PET-OMat-S+D3(BJ) (machine-learned potential) predicts that Ge3Hf3N8 in #174 has a V/N of 14.7 Å³/atom.
EAM (force field) predicts that Co6Ta7 in #166 ([0001]–[11-20] shear strain: +0.75%) has a strain energy Es of 0.060 meV per atom and a tangential stress of 0.173 GPa.
DFT (PBE) gives SnAl3Co2 in #227 an enthalpy of formation of -0.22 eV/atom.
r2SCAN meta-GGA predicts that B2 ruthenium aluminide in #221 (at 4 GPa) has a V/N of 13.0 Å³/atom. Experiment gives RuAl (Pm-3m) at ambient pressure a volume of 13.39 Å³/atom (diffraction).
DFT-LDA predicts that Mg4SSeTe2 in #111 (remark: without LO-TO splitting) has a maximum zone-center phonon frequency (no LO-TO splitting) of 324 1/cm.
DFT (PBEsol) gives Al2NiCo in #6 (+0.8% (001) biaxial strain) a lattice parameter a of 4.345 Å, a cell parameter along the b axis of 2.788 Å, a cell parameter along the c axis of 8.060 Å, a density ρ of 5.857 g/cm3, an average nearest-neighbor distance ⟨dNN⟩ of 2.420 Å and a min. Co–1NN distance of 2.354 Å.
AM05 predicts that beta1-trinickel silicide (+2% (001) biaxial strain) has an average Fermi velocity of 1.721 10⁵ m/s, a strain energy Es of 8.515 meV per atom and an avg. in-plane stress (+ = tension) of 6.382 GPa.
DFT (PBE) predicts that B2 CoFe in Pm-3m (remark: doubtful) has an average Fermi velocity of 3.893 10⁵ m/s.
DFT (PBEsol) gives rock-salt vanadium carbide in #225 (at 10 GPa) a V/N of 8.5 Å³/atom. Experimentally, VC (Fm-3m) at ambient pressure has a volume of 9.14 Å³/atom (diffraction).
PBE+D3(BJ) gives ordered Cu2Sb0.5As0.5 in #99 (+0.75% (001) biaxial strain) an electronic density of states near the Fermi level (within about 0.2 eV) of 0.339 states/eV per atom.
PW91 predicts that willemite-II Si3N4 in I-43d (-1.5% biaxial strain in the (001) plane) has a V/N of 9.6 Å³/atom. Experimentally, unstrained Si3N4 (P63/m) has a volume of 10.39 Å³/atom (200 K, diffraction).
PET-OMat-S (machine-learned potential) gives rock-salt magnesium sulfide in #225 a V/N of 17.8 Å³/atom. Experiment gives MgS (Fm-3m) a volume of 17.61 Å³/atom (diffraction).